K5Li2PrF10 (Pnma): calculated and measured properties

Volume: measured: 15.47 Å³/atom (295 K, diffraction) | calculated: r2SCAN meta-GGA 15.26 Å³/atom